DFT results

O6 Si1 Sn1 Zn2 (R3) | DFT-LDA | hole effective mass (harmonic mean over directions) 2.485 m0
wurtzite ZnS (P6_3mc), +1.2% shear strain between [1-100] and [11-20] | DFT (PBEsol) | hole effective mass (harmonic mean over directions) 0.463 m0 | elastic strain energy 0.280 meV/atom | shear stress σs 0.401 GPa; vs measured: unstrained ZnS (P63mc): hole mass = 0.49 m_e (in the basal plane, top)
cubic CsPbBr3 | r2SCAN meta-GGA | hole effective mass (harmonic mean over directions) 0.175 m0 | polycrystalline shear modulus in the Voigt-Reuss-Hill approximation 9.26 GPa | Young's modulus (Voigt–Reuss–Hill average) 24.24 GPa | single-crystal elastic constant C11 49.71 GPa | single-crystal elastic constant C12 6.88 GPa; vs measured: CsPbBr3 (Pnma): hole mass = 0.24 m_e (single crystal, angle-resolved photoelectron spectroscopy), Young's modulus = 15.8 GPa
F2 O6 P2 Ti1 (P-3) | r²SCAN+D3(BJ) (remark: doubtful) | hole effective mass (harmonic mean over directions) 4.191 m0
C13H11Br2N2Sb (Cm) | r2SCAN meta-GGA (remark: doubtful) | hole effective mass (harmonic mean over directions) 4.920 m0
In1 O3 Sb1 (Cm) | r²SCAN+rVV10 (remark: doubtful) | hole effective mass (harmonic mean over directions) 1.916 m0
InAl4P4Sb (R3m), +2% biaxial strain in the (0001) plane | DFT (PBEsol) | hole effective mass (harmonic mean over directions) 0.271 m0 | elastic strain energy 8.577 meV/atom | average in-plane stress (tensile positive) 2.925 GPa
Ag4 Br5 Cu1 (R3m) | DFT-LDA | hole effective mass (harmonic mean over directions) 0.665 m0
K2NiF4-type Ca2SiO4 | GLLB-SC | hole effective mass (harmonic mean over directions) 1.378 m0
Ge2 O8 Si1 Sn1 (Pmmm) | DFT-LDA | hole effective mass (harmonic mean over directions) 1.417 m0
Pb3 S4 Se1 Zn2 (R3m), on the lattice of Pb3Cd2S4Se | DFT (PBEsol) | hole effective mass (harmonic mean over directions) 0.346 m0
Ag5 Cl1 Se2 (C2/m), +2.4% biaxial strain in the (001) plane | r2SCAN meta-GGA | hole effective mass (harmonic mean over directions) 0.713 m0 | elastic strain energy 6.069 meV/atom | average in-plane stress (tensile positive) 1.907 GPa
Cd1 Na1 S2 Tl1 (P2/c) | DFT (PBEsol) (remark: doubtful) | hole effective mass (harmonic mean over directions) 0.669 m0
HfMo2S8 (P-3m1) | GLLB-SC | hole effective mass (harmonic mean over directions) 0.756 m0
As1 Mg1 O8 P1 Sr2 (R3m) | mBJ | hole effective mass (harmonic mean over directions) 6.551 m0
B4 Ca1 O7 (Cmcm) | r2SCAN meta-GGA | hole effective mass (harmonic mean over directions) 2.796 m0
Ge1 Mg1 O3 (P2_1/m) | r²SCAN+D3(BJ) | hole effective mass (harmonic mean over directions) 3.547 m0
SnGeS4 (P-42c) | TASK | hole effective mass (harmonic mean over directions) 1.996 m0
InSe (C2/m), -1.5% biaxial strain in the (100) plane, other dimensions held | TASK | hole effective mass (harmonic mean over directions) 0.345 m0; vs measured: unstrained InSe (γ, R3m): hole mass = 0.17 m_e (along c, photoluminescence)
F1 Na1 O2 Se1 (P2_1/m) | DFT (PBEsol) (remark: doubtful) | hole effective mass (harmonic mean over directions) 4.853 m0
C28H26Pb2 (P-1) | GLLB-SC (remark: doubtful) | hole effective mass (harmonic mean over directions) 5.433 m0
F8 Ge2 Zr1 (C2/m) | r²SCAN+rVV10 (remark: doubtful) | hole effective mass (harmonic mean over directions) 1.582 m0
C2 O4 Pt1 (P2_1/c) | WC | hole effective mass (harmonic mean over directions) 1.624 m0
C10H16N2Se2 (P-1), at 1 GPa | r²SCAN+D3(BJ) | hole effective mass (harmonic mean over directions) 2.106 m0
Ga7 In1 S1 Se7 (P3m1), +1% biaxial strain in the (0001) plane | PBEsol+D3(BJ) | hole effective mass (harmonic mean over directions) 0.234 m0
Cd1 Ge1 O3 (R-3c) | rSCAN | hole effective mass (harmonic mean over directions) 1.941 m0
Na2InAlSe4 (I-4) | r2SCAN meta-GGA | hole effective mass (harmonic mean over directions) 0.635 m0 | polycrystalline shear modulus in the Voigt-Reuss-Hill approximation 9.29 GPa | Young's modulus (Voigt–Reuss–Hill average) 25.18 GPa | single-crystal elastic constant C11 58.90 GPa | single-crystal elastic constant C12 24.61 GPa
Hf1 S8 Si1 Ti1 Zr1 (I-4) | DFT (PBEsol) | hole effective mass (harmonic mean over directions) 0.619 m0
Mg2 Pb2 S7 Zn3 (Cm), on the lattice of Mg2Cd2Zn3S7 | r2SCAN meta-GGA | hole effective mass (harmonic mean over directions) 1.040 m0
Ni2SiO4 spinel, at 20 GPa | HSE06 hybrid DFT | hole effective mass (harmonic mean over directions) 1.135 m0 | maximum local spin moment 1.692 Bohr magnetons; vs measured: Ni2SiO4 (Pnma): ordered moment = 2.08 μB (for Ni, the larger of two sites' moments, at 2 K, by neutron diffraction, on a powder)
AgBiS2 (R-3m) | DFT (PBEsol) | hole effective mass (harmonic mean over directions) 0.257 m0
Cs2 I1 N3 (P4/mbm), on the lattice of Cs2N3Br | r2SCAN meta-GGA (remark: doubtful) | hole effective mass (harmonic mean over directions) 1.556 m0